Simulation summary

Q: What does DFT (r2SCAN) give for orthorhombic CaF₂ (calcium fluoride) (space group Pnma)?
A: The a-axis lattice thermal conductivity at 300 K (r2SCAN, phonon BTE) is 2.86 W m-1 K-1, the lattice contribution to the thermal conductivity along b at 300 K (Boltzmann transport, r2SCAN meta-GGA) is 2.90 W m-1 K-1, the r2SCAN BTE lattice thermal conductivity along c at 300 K is 2.72 W m-1 K-1, the MFP below which phonons contribute 50% of κ_lat at 300 K (r²SCAN, BTE) is 3.8 nm, the average lattice thermal conductivity κ_L at 300 K without isotope scattering (Boltzmann transport equation, r2SCAN) is 2.83 W m-1 K-1 and the τ_4ph⁻¹/τ_tot⁻¹ for heat-carrying modes (r2SCAN-BTE, T = 300 K) is 16.0 %.
Measurements on CaF2 (Fm-3m) find a thermal conductivity of 9.2 W/(m K) (295 K). Measurements on CaF2 (fluorite, Fm-3m) find a thermal conductivity of 9.7 W/(m K) (300 K).

Task: estimate the DFT (r2SCAN) result for the (100) surface plane of tetragonal CaNiSn₃ (space group I4mm) (NM calculation).
Answer: workfunction 4.02 eV

Q: What does DFT (r2SCAN) give for hexagonal Mg₂Mn₃Al (space group P6₃/mmc)?
A: The bulk modulus B is 62 GPa.

Task: estimate the isotropic Eliashberg theory in r2SCAN result for hexagonal YZrB₄ (space group P6/mmm).
Answer: T_c (isotropic Migdal–Eliashberg) 0.0 K

Task: estimate the Meep, on r2SCAN result for ScPb (space group P4/mmm).
Answer: polarization extinction ratio (PER) of the wire grid at 365 nm 29.1 dB and transmission of the wire grid at 365 nm 66 %

Q: What does DFT (r2SCAN) give for O3-sodium chromite (space group R3̄m)?
A: The mass per unit volume is 4.39 g/cm3, the energy above the lowest-energy combination of other phases is -150 meV/atom and the cohesive energy is 4.85 eV atom⁻¹.

Task: estimate the DFT (r2SCAN) result for the (001) surface plane of monoclinic Mo₃N₂ (space group C2/m).
Answer: workfunction 5.39 eV

Q: What does DFT (r2SCAN) give for cubic Ca₃ZnS₄ (space group P4̄3m)?
A: The mass per unit volume is 2.34 g/cm3, the energy above the lowest-energy combination of other phases is 301 meV/atom and the cohesive energy is 4.23 eV atom⁻¹.

Q: What does DFT (r2SCAN) give for the (110) surface plane of orthorhombic Hf₂TiN (space group Cmmm)?
A: The surface energy is 2.09 J/m2.

Task: estimate the hybrid DFT (HSE06) result for triclinic Ag₅In₂Cl₁₂ (space group P1̄).
Answer: calculated direct band gap 0.61 eV and calculated band-gap energy (incl. SOC) 0.56 eV

Q: What does DFT (r2SCAN) give for monoclinic Sr₂BiRhO₆ (space group C2/m)?
A: The atomic volume is 13.5 A^3/atom.

Task: estimate the Boltzmann equation in r2SCAN, with O's mass set to 1 result for 9R-barium germanate (temperature: 300, mass of: O, mass: 1.0).
Answer: κ_l,avg (300 K, BTE, r2SCAN, mass of one element modified) 8.79 W m-1 K-1, lattice thermal conductivity along the most conductive direction at 300 K (BTE, r2SCAN, atomic mass of one element changed) 8.80 W m-1 K-1, smallest principal component of the lattice thermal conductivity tensor at 300 K from the Boltzmann transport equation with r²SCAN and a modified mass for one element 8.77 W m-1 K-1, ratio of maximum to minimum directional lattice thermal conductivity at 300 K from the Boltzmann transport equation with r2SCAN and an altered atomic mass for one element 1.00, isotopically pure average lattice thermal conductivity at 300 K (r2SCAN, BTE, one element's mass changed) 9.14 W m-1 K-1 and average frequency-normalised phonon broadening at 300 K from Boltzmann transport in r2SCAN with a modified mass for one element 1.03 %

Task: estimate the DFT (r2SCAN) result for monoclinic Tm₂Ta₃Si₄ (space group P2₁/c).
Answer: atomic volume 17.4 A^3/atom

Task: estimate the r2SCAN+rVV10 result for spinel CuZr₂S₄.
Answer: bulk modulus B 99 GPa

Task: estimate the r2SCANh result for orthorhombic HgZn₃O₄ (space group Pmn2₁).
Answer: atomic volume 13.0 A^3/atom

Task: estimate the r2SCAN+rVV10 result for tetragonal BeSiSb₂ (space group I4̄2d).
Answer: modulus of rigidity 45 GPa and Young modulus 109 GPa

Q: What does a fit to the RPA's screening (on r2SCAN's bands) give for Ca3Al2O6 (space group P1)?
A: The inverse range of the dielectric screening is 1.34 Å⁻¹.

Q: What does r2SCAN+rVV10 give for trigonal CaBe₂P₂ (space group P3̄m1)?
A: The net magnetic moment μ is 0.00 μ_B/atom.

Task: estimate the DFT (r2SCAN) result for the (11-20) surface of Y3Cu2Al7 (space group R-3m).
Answer: surface energy 1.47 J/m2

Task: estimate the hybrid DFT (HSE06) result for monoclinic Cu₂CdSiSe₃S (space group Cm).
Answer: calculated direct band gap 1.71 eV

Task: estimate the DFT (r2SCAN) result for rhombohedral RbNa₃Ag₈ (space group R3m).
Answer: mass per unit volume 6.44 g/cm3, energy above the lowest-energy combination of other phases 41 meV/atom, cohesive energy 2.26 eV atom⁻¹ and total density of states (TDOS) at E_F 0.28 per eV per atom

Task: estimate the DFT (r2SCAN) result for the (150) surface plane of orthorhombic Ti₃GeN (space group Cmcm).
Answer: surface energy 2.10 J/m2

Task: estimate the hybrid DFT (HSE06) result for HfH2S (space group R3m).
Answer: calculated direct band gap 1.15 eV

Q: What does the Boltzmann equation for a metal (on r2SCAN's electron-phonon coupling, with PBEsol's spin-orbit correction) give for tetragonal PtTl₂ (space group I4/mcm)?
A: The r2SCAN electron mean free path at 300 K, including any spin-orbit correction is 3.7 nm, the phonon-limited electrical resistivity at 300 K (r2SCAN, including any spin-orbit correction) is 54.31 μΩ·cm, the r2SCAN resistivity of a square wire of width 8 nm at 300 K, including any spin-orbit correction is 67.0 μΩ·cm, the τ_Drude(300 K) is 4.46 fs, the resistivity anisotropy ρ_max/ρ_min (r2SCAN, with any spin-orbit correction) is 1.54 and the minimum over directions of the phonon-limited resistivity ρ at 300 K (r2SCAN, with SOC correction if any) is 47.97 μΩ·cm.